Computed values

PET-OMat-S (machine-learned potential) predicts that Sr₃Ca₃SeTeS₄ (P1, no. 1) (superlattice period 1 + 1) has an arithmetic mean of the Voigt and Reuss shear moduli of 30.62 GPa, a modulus of elasticity (Hill average) of 75.19 GPa, a highest Γ-point phonon frequency of the simulation cell of 246.1 cm⁻¹, a Hill-averaged Poisson ratio of 0.228, a longitudinal sound velocity v_l (polycrystalline) of 4.922 km/s and a transverse acoustic velocity v_T in polycrystalline form of 2.923 km/s.

DFT (PBEsol) gives BaAgS2 (Cmcm) a volume per atom of 25 Å^3/atom.

DFT (PBEsol) predicts that hexagonal gallium nitride has an arithmetic mean of the Voigt and Reuss shear moduli of 108.2 GPa, a modulus of elasticity (Hill average) of 272.4 GPa, an elastic modulus C11 of 346.1 GPa, an elastic modulus C12 of 127.3 GPa, an elastic modulus C13 of 91.66 GPa and an elastic modulus C33 of 383.1 GPa. Experiment gives it a shear modulus of 118 GPa, a Young's modulus of 295 GPa (nanoindentation), a C11 of 390 GPa (wurtzite, single crystal, bulk), a C12 of 145 GPa (wurtzite, single crystal, bulk), a C13 of 106 GPa (wurtzite, single crystal, bulk) and a C33 of 390 GPa (wurtzite, 298 K).

DFT (r2SCAN) gives NbVCr₄ (Pmma, no. 51) (superlattice period 2 + 2) a ΔE_f of 0.2 eV atom⁻¹.

DFT (PBEsol) gives NiAgIn₄ (P4/nbm, no. 125) (superlattice period 1 + 1) a volume per atom of 20 Å^3/atom.

hybrid DFT (HSE06) predicts that Cu₃FeS₄ (P4̄3m, no. 215) has a volume per atom of 20 Å^3/atom.

DFT (PBEsol) gives Ir2SnGe (P-6m2) (1 + 1 superlattice) a volume per atom of 18 Å^3/atom.

DFT (LDA) predicts that zinc-blende gallium bismuthide has an average DOS within approximately ±0.4 eV of the Fermi level of 0.127 states/eV per atom.

PET-MAD-S 1.6 (machine-learned potential) gives La₂ZnCdSi₂ (Pc, no. 7) (superlattice period 2 + 2) an arithmetic mean of the Voigt and Reuss shear moduli of 33.34 GPa, a modulus of elasticity (Hill average) of 85.57 GPa, a Hill-averaged Poisson ratio of 0.283, a longitudinal sound velocity v_l (polycrystalline) of 4.314 km/s, a transverse acoustic velocity v_T in polycrystalline form of 2.372 km/s and an elastic Debye temperature θ_D of 273.2 K.

DFT (PBEsol) predicts that Co₃Al (Fm3̄m, no. 225) has an average DOS within approximately ±0.4 eV of the Fermi level of 1.181 states/eV per atom, a degree of spin polarisation around E_F of -63.83 % and a maximum local spin moment of 1.692 Bohr magnetons.

hybrid DFT (HSE06) gives Mg₄Co₂Zn₃Cd₃ (R3̄m, no. 166) (superlattice period 1 + 1) a magnetic moment of 0.3 Bohr magnetons per atom.

DFT (PBEsol) predicts that ordered Ta₀.₅Nb₀.₅N (Pmm2, no. 25) (superlattice period 2 + 2) has a ΔE_f of -1.4 eV atom⁻¹.

DFT (r2SCAN) predicts that ZrNiGe (Pnma, no. 62) has a volume per atom of 16 Å^3/atom.

SCAN predicts that Ta3Nb3Te2 (R32) (1 + 1 superlattice) has an average DOS within approximately ±0.4 eV of the Fermi level of 0.493 states/eV per atom.

DFT (PBEsol) gives V₂CoIrNi₂Si₆ (Pm, no. 6) (superlattice period 1 + 1) a volume per atom of 14 Å^3/atom.

PET-MAD-S 1.6+D3(BJ) (machine-learned potential) gives ordered Zn₀.₅Cd₀.₅As₂ (F222, no. 22) (superlattice period 1 + 1) a volume per atom of 23 Å^3/atom.

DFT (PBEsol) predicts that ZrNi₂Si₂ (I4/mmm, no. 139) has a volume per atom of 13 Å^3/atom. When ZrNi2Si2 (I4/mmm) is measured, the volume is 13.61 Å³/atom (diffraction).

DFT (r2SCAN) gives ZrCu₂Ag₃ (Imm2, no. 44) a density of 9.284 g/cc, an average nearest-neighbor distance of 2.673 Å, a lattice parameter a of 5.053 Å, a unit cell dimension b of 5.334 Å, a c-axis lattice parameter of 7.193 Å and a mean Zr–neighbor distance (16 nearest neighbors) of 3.059 Å.

DFT (PBEsol) gives CoPdMnNi (R3̄m, no. 166) (superlattice period 2 + 2) a calculated VBM–CBM gap of 0.0 eV.

DFT (PBEsol) predicts that HfInN2 (P4/mmm) (1 + 1 superlattice) has an average DOS within approximately ±0.4 eV of the Fermi level of 0.272 states/eV per atom.

DFT (PBEsol) gives Hf₃Zr₃FeSe₂ (P6̄2m, no. 189) (superlattice period 1 + 1) an average DOS within approximately ±0.4 eV of the Fermi level of 0.759 states/eV per atom.

MS2 gives HfPdNiGa (F4̄3m, no. 216) an average DOS within approximately ±0.4 eV of the Fermi level of 0.588 states/eV per atom.

hybrid DFT (HSE06) predicts that a sheet of PbAt2 (two layers, parallel, At over Pb) has an ionisation energy of 6.3 eV.

DFT (PBEsol) predicts that La₂CoNi (P6̄m2, no. 187) (superlattice period 2 + 2) has a calculated VBM–CBM gap of 0.0 eV.